{"formula": "Mg5HgSTe5", "sg": "Cm, no. 8", "xc": "PET-OMat-S (machine-learned potential)", "volume per atom [Å³/atom]": 32.7}
{"formula": "SnPSe3", "sg": "P21/c", "case": "-1% uniaxial strain along [100]", "experiment": "unstrained SnPSe3 (P21/c): volume = 25.25 Å³/atom (diffraction)", "xc": "LDA", "volume per atom [Å³/atom]": 23.9}
{"formula": "Sr2SnZrO6", "sg": "P4/mmm, no. 123", "xc": "SevenNet-l3i5 (machine-learned potential)", "volume per atom [Å³/atom]": 14.4}
{"formula": "MgSnGe2Sb4", "sg": "Cm, no. 8", "case": "-3% uniaxial strain along [010]", "xc": "LDA", "volume per atom [Å³/atom]": 24.5}
{"formula": "Al4TeSe2S", "sg": "P3m1, no. 156", "xc": "SevenNet-l3i5+D3(BJ) (machine-learned potential)", "volume per atom [Å³/atom]": 26.0}
{"formula": "TeSO6", "sg": "I4/mmm, no. 139", "case": "at 7.5 GPa", "xc": "PET-OMat-S (machine-learned potential)", "volume per atom [Å³/atom]": 11.5}
{"formula": "platinum diarsenide", "sg": "Pnnm, no. 58", "experiment": "PtAs2 (Pa-3): volume = 17.71 Å³/atom (diffraction)", "xc": "RPBE", "volume per atom [Å³/atom]": 19.6}
{"formula": "strontium digallide", "sg": "P6/mmm, no. 191", "xc": "SCAN", "volume per atom [Å³/atom]": 25.6}
{"formula": "PtNi4", "sg": "R-3m", "case": "-1% biaxial strain in the (0001) plane", "xc": "PET-OMat-S (machine-learned potential)", "volume per atom [Å³/atom]": 11.9}
{"formula": "Ce2ScLuO6", "sg": "P3m1, no. 156", "xc": "SevenNet-l3i5 (machine-learned potential)", "volume per atom [Å³/atom]": 14.0}
{"formula": "Hf2ZrV2O10", "sg": "R3m", "xc": "GGA-PBEsol", "volume per atom [Å³/atom]": 9.9}
{"formula": "ordered Hf0.25Ti0.75Si", "sg": "Pmmm, no. 47", "case": "+3% biaxial strain in the (001) plane", "xc": "SevenNet-l3i5 (machine-learned potential)", "volume per atom [Å³/atom]": 15.8}
{"formula": "ordered Zr0.25Ti0.75O2", "sg": "P-4m2, no. 115", "case": "at 4 GPa", "xc": "rigid-ion Morse (force field)", "volume per atom [Å³/atom]": 12.0}
{"formula": "Zr4Ti3N7", "sg": "C2/m", "case": "+2% biaxial strain in the (001) plane", "xc": "GGA-PBEsol", "volume per atom [Å³/atom]": 11.1}
{"formula": "Zr2CN", "sg": "P4/mmm, no. 123", "case": "-1.5% uniaxial strain along [001]", "xc": "r²SCAN", "volume per atom [Å³/atom]": 12.4}
{"formula": "boron nitride", "sg": "F-43m, no. 216", "experiment": "volume = 5.91 Å³/atom (diffraction)", "xc": "GGA-PBE", "volume per atom [Å³/atom]": 5.9}
{"formula": "InSc2N3", "sg": "P-3m1, no. 164", "xc": "PET-MAD-S 1.6+D3(BJ) (machine-learned potential)", "volume per atom [Å³/atom]": 11.6}
{"formula": "CdCoO2", "sg": "P-4m2, no. 115", "xc": "RPBE", "remark": "not the ground state", "volume per atom [Å³/atom]": 14.7}
{"formula": "Mg2ScNbO6", "sg": "Pmm2, no. 25", "xc": "SevenNet-0 (machine-learned potential)", "volume per atom [Å³/atom]": 14.2}
{"formula": "merenskyite (palladium ditelluride)", "experiment": "volume = 23.90 Å³/atom (113 K, diffraction)", "xc": "GGA-PBEsol", "volume per atom [Å³/atom]": 23.9}
{"formula": "cobalt metal", "sg": "I4/mmm, no. 139", "experiment": "Co (Fm-3m): volume = 11.17 Å³/atom (diffraction)", "xc": "GGA-PBEsol", "volume per atom [Å³/atom]": 10.6}
{"formula": "Hg6S3Se2Te", "sg": "P3m1, no. 156", "xc": "rev-vdW-DF2", "volume per atom [Å³/atom]": 29.7}
{"formula": "Cs2LiLuCl6", "sg": "Fm-3m", "xc": "r²SCAN", "volume per atom [Å³/atom]": 28.2}
{"formula": "MnVAsSb", "sg": "P3m1, no. 156", "case": "at 2 GPa", "xc": "PET-OMat-S (machine-learned potential)", "volume per atom [Å³/atom]": 17.7}
{"formula": "In4Sb3I3", "sg": "P2/m, no. 10", "case": "-2.25% biaxial strain in the (001) plane", "xc": "WC", "volume per atom [Å³/atom]": 32.2}
{"formula": "FePtNi2", "sg": "R-3m, no. 166", "xc": "EAM (force field)", "volume per atom [Å³/atom]": 11.9}
{"formula": "double perovskite MgLa2TiO6", "case": "+1% uniaxial strain along [100]", "experiment": "unstrained MgLa2TiO6 (P21/c): volume = 12.10 Å³/atom (diffraction)", "xc": "GGA-PBE", "volume per atom [Å³/atom]": 12.5}
{"formula": "Si5C3", "sg": "P-43m, no. 215", "case": "+3% biaxial strain in the (001) plane", "xc": "GGA-PBE", "volume per atom [Å³/atom]": 13.2}
{"formula": "ordered Si0.5Ge0.5", "sg": "P3m1, no. 156", "case": "+3% biaxial strain in the (11-20) plane", "xc": "GGA-PBEsol", "volume per atom [Å³/atom]": 22.5}
{"formula": "AuCu3-type ScIn3", "sg": "Pm-3m", "experiment": "volume = 22.18 Å³/atom (diffraction)", "xc": "GGA-PBEsol", "volume per atom [Å³/atom]": 22.1}
{"formula": "lithium bromide", "sg": "P63/mmc, no. 194", "experiment": "LiBr (Fm-3m): volume = 20.81 Å³/atom (diffraction)", "xc": "PET-OMAD-S+D3(BJ) (machine-learned potential)", "volume per atom [Å³/atom]": 18.6}
{"formula": "Ni3Al5", "sg": "P4/mmm, no. 123", "case": "+1% biaxial strain in the (001) plane", "xc": "GGA-PBEsol", "volume per atom [Å³/atom]": 12.8}